DFT results

With DFT (r2SCAN), we obtain for Al1 C1 Cr1 Fe2 (space group P4/mmm, tetragonal) a density of states within about 0.4 eV of the Fermi level of 0.702 states/eV per atom, a spin polarisation near the Fermi level of -39.51 % and a largest spin moment on one atom of 2.033 μB.

With PET-MAD-S 1.6 (machine-learned potential), we obtain for Ge1 Pt1 Sn1 (space group F-43m, cubic) (remark: without LO-TO splitting) a highest zone-center phonon of 151 cm-1.

With RPA@r2SCAN, we obtain for ordered Mg0.5Cd0.5Se (space group P-4m2, tetragonal) an energy of mixing from CdSe and MgSe in the F-43m structure of 5.593 meV/atom.

Calculations on neutral interstitial Ta in Ge8 Mo1 Nb2 Ta1 (space group Pm, monoclinic) (24-atom cell) with optB88-vdW yield a density of states within about 0.4 eV of the Fermi level of 0.257 states/eV per atom.

With PET-OMat-S (machine-learned potential), we obtain for NbC (space group P-6m2) a volume of 11.8 Å³/atom. When NbC (Fm-3m) is measured, the volume is 11.16 Å³/atom (diffraction).

Calculations on Au1 Ca5 Zn4 (space group P4/mmm, tetragonal) with PBEsol+SOC yield a formation energy of -0.31 eV/atom.

Calculations on Hg1 I1 Sb1 Te1 (space group Cm, monoclinic) with DFT-PBEsol yield a transverse speed of sound in a polycrystal of 1.327 km/s and an elastic Debye temperature of 134.9 K.

With DFT-PBEsol, we obtain for a (100) surface slab of Nb1 Ta6 (about 10 Å thick ({210} on the underlying cubic axes), with Hf for the outermost Ta) a mean distance to the nearest neighbour of 2.783 Å, a height between the outermost atoms of 9.293 Å and a distance from a replaced site to the nearest atom of the rest of the film of 2.766 Å.

With DFT-PBEsol, we obtain for the (10-10) surface plane of Hf2 In1 Ni4 Zn1 (space group P-3m1, trigonal) (3.6 Å film) a surface energy of 2.52 J/m2.

With HISS, we obtain for the (001) surface of LaZnGa3 (space group P21/m) (17.1 Å film) a theoretical band gap of 0.00 eV.

Calculations on In at the Al position in lanthanum aluminium oxide (LaAlO3) (space group Imma, orthorhombic) (1 in 12) with r2SCAN+SOC yield a substitution energy of 5.34 eV.

Calculations on W at the Mo position (site 2 of 6) in C3 Mo6 N5 Nb2 (space group P3m1, trigonal) (5.56% W) with DFT (r2SCAN) yield a density of states within about 0.4 eV of the Fermi level of 0.322 states/eV per atom.

Calculations on Ge5 S3 Se3 (space group Cm, monoclinic) with hybrid DFT (HSE06) yield a theoretical band gap of 0.00 eV.

With hybrid DFT (HSE06), we obtain for a neutral Zn-on-Mg antisite (next to 7 Mg, 1 Y and 6 Zn) in Mg7YZn5 (space group Cm) (26-atom cell) a density of states within about 0.4 eV of the Fermi level of 0.264 states/eV per atom.

Calculations on Cu2 S2 Se2 Si1 Zn1 (space group C2, monoclinic) with AM05 (remark: doubtful: it includes the strain energy of another functional's geometry) yield a formation energy of -0.45 eV/atom.

Calculations on the (110) surface plane of gadolinium digermanate (Gd2Ge2O7) (space group C2/m, monoclinic) (11.1 Å film) with DFT (r2SCAN) yield an ionization potential of 6.53 eV.

With WC, we obtain for Mn1 Ni1 Pt1 W1 (space group Pmmm, orthorhombic) a theoretical band gap of 0.00 eV.

With TASK, we obtain for Sn at the Sb position (site 1 of 4) in Al8 As3 P1 Sb4 (space group R3m, rhombohedral) (8.33% Sn) a theoretical gap between filled and empty levels of 0.000 eV.

Calculations on the (110) surface of ZrRuIn (space group Cmcm) (8.1 Å film) with DFT-PBEsol yield a density of states within about 0.2 eV of the Fermi level of 0.662 states/eV per atom.

With HISS+SOC, we obtain for the (100) surface of Ti2Pt2Pd (space group P4/mbm) (14.6 Å film) (remark: doubtful: it includes the strain energy of another functional's geometry) a surface energy of 2.46 J/m2.

With DFT (r2SCAN), we obtain for the (110) surface plane of Al1 Cu1 Ni1 Zn1 (space group F-43m, cubic) (4.1 Å film) a mean distance to the nearest neighbour of 2.447 Å, a distance between the film's outermost nuclei of 2.394 Å and a shortest distance between two atoms of 2.415 Å.

Calculations on Pb at the Ga position (next to 8 Ga and 4 Nb) in Ga6 Nb1 Ti1 (space group P4/mmm, tetragonal) (1 in 24) with HISS yield a density of states within about 0.4 eV of the Fermi level of 0.188 states/eV per atom.

With DFT-PBEsol, we obtain for the (10-10) surface plane of S1 Sb2 Y3 (space group P-3m1, trigonal) (7.2 Å film) a work function of 3.38 eV.

Calculations on Gd substituting for In (site 2 of 2) in bixbyite In2O3 (space group Ia-3) (1 in 16) with DFT-PBEsol yield a lattice constant a of 10.20 Å, a mean distance from the doped site to its 6 nearest neighbours of 2.279 Å and a change in volume per atom of 1.121 %.